Simulation summary

Task: estimate the GFN1-xTB (tight binding) result for WSe2 in P-6m2 (P = 1.5 GPa).
Answer: directionally averaged hole effective mass (harmonic mean) 0.773 m0
As measured, WSe2 (1H monolayer, P63/mmc) has a hole mass of 0.4 m_e (monolayer, doped, scanning SET compressibility).

Task: estimate the WC result for Ca2ScNbO6 in Fm-3m.
Answer: computed band gap 2.70 eV

Task: estimate the PBE+U result for Na2CrF6 in P-3.
Answer: atomic volume 13.9 Å³ per atom

Q: What does TM give for FeCoCd in P63/mmc?
A: The electronic density of states near the Fermi level (within about 0.2 eV) is 1.024 states/eV per atom, the spin polarization ratio near the Fermi energy is -59.96 % and the maximum local spin moment is 2.826 μ_B.

Task: estimate the GGA-PBEsol result for Sc5Ag4Al in P4/mmm.
Answer: formation enthalpy -0.34 eV atom⁻¹

Q: What does r2SCAN meta-GGA give for Ta2Ru4NiPt in P4/mmm?
A: The volumetric mass density is 14.81 g cm⁻³, the average nearest-neighbour interatomic distance is 2.691 angstrom, the a is 3.887 angstrom, the c-axis lattice parameter is 7.566 angstrom and the mean Pt-site bond distance (CN = 12) is 2.751 angstrom.

Q: What does TM give for Ti4SnC2Se in P-6m2?
A: The electronic density of states near the Fermi level (within about 0.2 eV) is 0.432 states/eV per atom.

Q: What does MACE-MPA-0 (machine-learned potential) give for Ge3Sn3Si2 in Cm?
A: The atomic volume is 26.5 Å³ per atom.